Calculated properties

According to DFT-LDA, monoclinic NiP2 (+0.8% (100) biaxial strain) has a V/N of 14 A^3/atom. When unstrained NiP2 (C2/c) is measured, the volume is 14.59 Å³/atom (diffraction). At the DFT (PBE) level, tetragonal ordered Hf0.75Zr0.25O2 [I-42m] shows a V/N of 11 A^3/atom.